Computed values

Cs2SnBr4I2 (100) (space group I4/mmm, tetragonal), t_film = 4.0 Å by HISS -> computed band gap 3.0 eV [lab value: Cs2SnBr4I2 (alloy, Fm-3m): optical gap = 1.63 eV (film, UV-vis-NIR absorption edge)]
Sr2NiH5 (space group I4mm), (100) surface, 7.8 Å film by SOGGA -> computed band gap 0.0 eV
PdCuZnAl (110) (space group F-43m, cubic), t_film = 4.2 Å by HSE06 -> computed band gap 0.0 eV
Fe2Co2Al7 (010) (space group C2/m, monoclinic), t_film = 11.1 Å by HSE06 -> computed band gap 0.0 eV
RhNi2Te6 (10-10) (space group P-31m, trigonal), t_film = 5.8 Å by PBEsol -> computed band gap 0.0 eV
CaPdBi (110) (space group F-43m, cubic), t_film = 9.5 Å by r²SCAN -> computed band gap 0.0 eV
ordered Ba0.5Ca0.5P (space group P-6m2, hexagonal) by HSE12 -> computed band gap 1.2 eV
ZnScAlSnN4 (space group Pm, monoclinic) by HSE06 -> computed band gap 2.0 eV
V4NiGa (010) (space group Cmmm, orthorhombic), t_film = 6.2 Å by HSE06 -> computed band gap 0.0 eV
ordered Sc0.5In0.5N (11-20) (space group P3m1, trigonal), t_film = 5.3 Å by r2SCAN+D3(BJ)-ATM -> computed band gap 1.2 eV
Ag2HgGeTe4 (space group I-4, tetragonal) by PBE0 -> computed band gap 1.1 eV
CsO (space group Cmce), (110) surface, 13.3 Å film by HSE06 -> computed band gap 1.9 eV
SrAgBiSe3 (space group P2_1/m, monoclinic) by HSE06 -> computed band gap 1.5 eV
Ti6MoCo5 (space group Immm), (001) surface, 12.6 Å film by PBEsol -> computed band gap 0.0 eV
ZrTa2WC4, slab model of the (11-20) surface, t ≈ 8 Å, outermost Ta atoms replaced with Nb by HSE06 -> computed band gap 0.0 eV
hcp titanium (10-11), t_film = 11.0 Å by HSE06 -> computed band gap 0.0 eV [lab value: bulk Ti (P63/mmc): band gap = 0 eV (a metal, no gap)]
CdTe (cadmium(II) telluride) (space group Pmmn, orthorhombic), (001) slab, t_film = 13.8 Å by r2SCAN+SOC -> computed band gap 0.0 eV [lab value: bulk CdTe (F-43m): band gap = 1.56 eV (bulk)]
AuAg6Zn2, slab model of the (110) surface, ≈11-Å-thick layer with the outermost Ag substituted by Cu, indices in the ordered crystal's lattice basis by HSE06 -> computed band gap 0.0 eV
BaScAuS3 (010) (space group P2_1/m, monoclinic), t_film = 3.9 Å by HISS -> computed band gap 4.1 eV
BeO (beryllium monoxide) (space group P6_3/m, hexagonal), (0001) slab, t_film = 6.9 Å by HSE06 -> computed band gap 7.4 eV [lab value: bulk BeO (wurtzite, P63mc): band gap = 10.5 eV (approximate value)]
FeAuSb4 (001) (space group P2_1/c, monoclinic), t_film = 12.9 Å by HSE12 (remark: doubtful) -> computed band gap 0.3 eV
MnRhP (010) (space group Pnma, orthorhombic), t_film = 3.6 Å by HSE06 -> computed band gap 0.0 eV
ScTi2Ga4 (space group I4/mmm), (101) surface, 12.5 Å film by HSE06 -> computed band gap 0.0 eV
CdI2 (cadmium diiodide) (space group P-3m1, trigonal), 2D slab, 4-layer stack by rev-vdW-DF2 -> computed band gap 2.2 eV [lab value: bulk CdI2 (phase not stated): band gap = 3.5 eV]